Within G0W0+BSE, Rb2NaLiTe2 (P-4m2) is found to have a refractive index at 589 nm with excitons of 2.205.

Within PET-OMat-S (machine-learned potential), trigonal ordered Ba0.5Ca0.5ZnGe (P-3m1) is found to have a shear modulus (Hill average) of 29.11 GPa, a Young's modulus (Hill average) of 70.71 GPa, an elastic constant C11 of 104.4 GPa, an elastic constant C12 of 18.67 GPa, an elastic constant C13 of 28.98 GPa and an elastic constant C33 of 41.04 GPa.

Within r2SCAN, orthorhombic Na2PdS2 (Cmc2_1) is found to have a volume of 19.9 Å³/atom.

rhombohedral ordered Mg0.2Hg0.8Se0.4Te0.6 (R3m) was studied in MACE-MPA-0 (machine-learned potential), where its shear modulus (Hill average) equals 13.61 GPa, its Young's modulus (Hill average) equals 36.32 GPa, its elastic constant C11 equals 60.84 GPa, its elastic constant C12 equals 28.58 GPa, its elastic constant C13 equals 21.98 GPa and its elastic constant C33 equals 61.95 GPa.

Within r2SCAN, Ti2NiAl8 (P4/mmm) (on the lattice of Zr2NiAl8) is found to have a density of states within about 0.4 eV of the Fermi level of 0.475 states/eV per atom.

Within MS-B86bl, AgInGeTe4 (I-4) is found to have a formation energy of -0.17 eV/atom.

Within r2SCAN+D3(BJ), trigonal HfSnS4 (P-3m1) (SL with (m, n) = (1, 1)) is found to have a lattice thermal conductivity across the c axis at 300 K of 16.69 W/(m K).

cubic BaSrAlTaO6 (F-43m) was studied in PBEsol, where its birefringence (extraordinary less ordinary index) equals 0.000.

When unstrained GeO2 (rutile, P42/mnm) is measured, the band gap is 4.68 eV (10 K, optical absorption). Within mBJ, rutile GeO2 (P4_2/mnm) (-2.25% (110) biaxial strain) is found to have a computed smallest direct gap of 4.337 eV.

Within HISS+SOC, monoclinic PtAu3 (C2/m) (+1.2% (001) biaxial strain) is found to have a volume of 16.8 Å³/atom.

Within PET-OMat-S (machine-learned potential), tetragonal ordered Al0.5In0.375Ga0.125 (P4/mmm) (remark: doubtful: it relaxed to a cell whose proportions differ from the given one's by over 8%) is found to have a bulk modulus of 51 GPa.

Within r2SCAN, cubic MgTiIrAl (F-43m) is found to have a lattice constant a of 6.215 Å, a density of 8.061 g/cm³, a mean distance to the nearest neighbour of 2.691 Å and a mean distance from Ti to its 8 nearest neighbours of 2.691 Å.

Within PBEsol, rhombohedral Sc2GeSe (R-3m) is found to have a resistivity times mean free path, ρλ (in the basal plane) of 29.34 10⁻¹⁶ Ω m² and a resistivity times mean free path, ρλ (along c) of 40.87 10⁻¹⁶ Ω m².

Hf4ZrS5Se5 (P3m1) was studied in r2SCAN (remark: doubtful: it includes the strain energy of another functional's geometry), where its formation energy equals -1.69 eV/atom.

Within PET-OMat-S (machine-learned potential), orthorhombic V2Ni (Fmmm) (ε_biax = +2% in the (010) plane, all other strains zero) is found to have a lowest optical phonon at the zone centre (negative if imaginary) of 125.8 cm⁻¹.

Within PBEsol, tetragonal VRh2Ir (P4/mmm) is found to have a bulk modulus of 310 GPa.

orthorhombic Nb5Pd (Cmmm) (-1% (010) biaxial strain) was studied in HSE06, where its density of states within about 0.2 eV of the Fermi level equals 0.639 states/eV per atom, its energy relative to the unstrained cell equals 3.188 meV/atom and its mean in-plane stress, positive in tension equals -2.771 GPa.

SrCu3O4 (Cmmm) (-1.5% uniaxial strain along [010]) was studied in TM, where its magnetic moment equals 0.12 μB/atom.

Within LDA, rhombohedral CsBiTe2 (R-3m) is found to have a lowest optical phonon at the zone centre (negative if imaginary) of 49.64 cm⁻¹.

Within HISS, monoclinic KRbLaYS4 (P2/m) is found to have a volume of 28.3 Å³/atom.

rock-salt MgTe was studied in r2SCAN, where its mean lattice thermal conductivity at 300 K equals 4.929 W/(m K) and its mean lattice thermal conductivity at 300 K with a single isotope of each element equals 5.013 W/(m K).

orthorhombic ordered Cd0.25Zn0.75Te0.75S0.25 (Amm2) was studied in r2SCAN, where its mean distance from Te to its 4 nearest neighbours equals 2.669 Å.

orthorhombic ordered CaHf0.5Zr1.5Ir2 (C222) was studied in PBEsol, where its formation energy equals -0.66 eV/atom.

Within LDA+SOC, rhombohedral AgSn2 (R-3m) is found to have a volume of 24.1 Å³/atom.

Within PBEsol, triclinic InAu2Bi (P1) is found to have a volume of 22.3 Å³/atom.

tetragonal Sc2SbTe (P4/mmm) was studied in PET-OMAD-S (machine-learned potential), where its elastic constant C44 equals 24.23 GPa, its Poisson's ratio (Hill average) equals 0.266, its longitudinal speed of sound in a polycrystal equals 4.599 km/s, its transverse speed of sound in a polycrystal equals 2.595 km/s and its elastic Debye temperature equals 296.4 K.

TiRh2In (Fm-3m) was studied in SG4, where its volume equals 15.3 Å³/atom.

monoclinic Sb2SO6 (C2/c) (ε_biax = -2.25% in the (010) plane, all other strains zero) was studied in PBEsol, where its computed band gap equals 2.61 eV.

Within PBEsol+U, ZnTiF6 (Fm-3m) is found to have a Poisson's ratio (Hill average) of 0.340, a longitudinal speed of sound in a polycrystal of 6.929 km/s, a transverse speed of sound in a polycrystal of 3.409 km/s and an elastic Debye temperature of 466.3 K.

orthorhombic BeHgMgSe3 (Imm2) was studied in PBE0, where its computed smallest direct gap equals 2.531 eV.

rhombohedral In2Al5As4P3 (R3m) was studied in PBEsol, where its lowest optical phonon at the zone centre (negative if imaginary) equals 34.22 cm⁻¹.

rhombohedral ordered Hg0.25Mg0.75Te0.25Se0.75 (R3m) was studied in PBEsol, where its bulk modulus equals 45 GPa.